DFT results

Compound, Space group, System, measured, Method, Result
Ti2NbRu3, P4/mmm, -, -, PBEsol, unit cell dimension a 3.060 Å; c-axis lattice parameter 9.327 Å; mass per unit volume 9.355 g/cc; nearest-neighbor distance averaged over all atoms 2.646 Å
rock-salt MgSe, Fm-3m, -, "a = 5.45 Å (rock-salt, 298 K), density 4.21 g/cm³ (rock salt)", PBEsol, unit cell dimension a 5.448 Å; mass per unit volume 4.243 g/cc; nearest-neighbor distance averaged over all atoms 2.724 Å; average distance from Mg to its 6 nearest neighbors 2.724 Å
Ti₂AlN MAX phase, -, 10 GPa, "Ti2AlN (H phase, P63/mmc) at ambient pressure: a = 2.989, c = 13.614 Å (298 K); Ti2AlN (P63/mmc) at ambient pressure: density 4.3 g/cm³", PBEsol, unit cell dimension a 2.912 Å; c-axis lattice parameter 13.29 Å; mass per unit volume 4.653 g/cc; nearest-neighbor distance averaged over all atoms 2.214 Å; shortest Ti–neighbor distance in the first coordination shell 2.036 Å; distance from titanium to the furthest atom in its first coordination sphere 2.036 Å
RhO2, P42/mnm, -, "a = 4.487, c = 3.089 Å (powder X-ray diffraction), density 7.2 g/cm³ (tetragonal, 298 K)", PBEsol, unit cell dimension a 4.466 Å; c-axis lattice parameter 3.079 Å; mass per unit volume 7.295 g/cc; nearest-neighbor distance averaged over all atoms 1.939 Å
KLiTe, P4/nmm, -1% [001] uniaxial strain, unstrained KLiTe (P4/nmm): a = 4.839 Å (Guinier X-ray powder diffraction), PBEsol, unit cell dimension a 4.789 Å; c-axis lattice parameter 7.570 Å; mass per unit volume 3.322 g/cc; nearest-neighbor distance averaged over all atoms 3.051 Å; shortest Li–neighbor distance in the first coordination shell 2.834 Å; distance from lithium to the furthest atom in its first coordination sphere 2.834 Å
L12 Pt3Sn, Pm-3m, at 4 GPa, "Pt3Sn (cP4, Pm-3m) at ambient pressure: a = 3.99 Å", PBEsol, unit cell dimension a 3.984 Å; mass per unit volume 18.48 g/cc; nearest-neighbor distance averaged over all atoms 2.817 Å; shortest Sn–neighbor distance in the first coordination shell 2.817 Å; distance from tin to the furthest atom in its first coordination sphere 2.817 Å; relative volume variation -1.652 %
AlBN2, P-4m2, -, -, PBEsol, unit cell dimension a 2.796 Å; c-axis lattice parameter 4.128 Å; mass per unit volume 3.386 g/cc; nearest-neighbor distance averaged over all atoms 1.693 Å
TaW₂Mo, Pmmm, -, -, PBEsol, unit cell dimension a 3.174 Å; b-axis length 4.474 Å; c-axis lattice parameter 4.509 Å; mass per unit volume 16.71 g/cc; nearest-neighbor distance averaged over all atoms 2.743 Å
Pt5InP, P4/mmm, -, "a = 3.947, c = 6.974 Å (tetragonal 1-5-1 layered structure, 300 K, synchrotron powder XRD)", PBEsol, unit cell dimension a 3.947 Å; c-axis lattice parameter 6.980 Å; mass per unit volume 17.12 g/cc; nearest-neighbor distance averaged over all atoms 2.532 Å
InGaAlP₃, Imm2, -, -, PBEsol, unit cell dimension a 3.948 Å; b-axis length 3.955 Å; c-axis lattice parameter 16.81 Å; mass per unit volume 3.852 g/cc; nearest-neighbor distance averaged over all atoms 2.397 Å
stishovite (silica), P4₂/mnm, -, "a = 4.176, c = 2.664 Å (polycrystal, X-ray diffraction), density 4.3 g/cm³ (stishovite)", PBEsol, unit cell dimension a 4.210 Å; c-axis lattice parameter 2.693 Å; mass per unit volume 4.181 g/cc; nearest-neighbor distance averaged over all atoms 1.774 Å; shortest interatomic distance involving Si 1.774 Å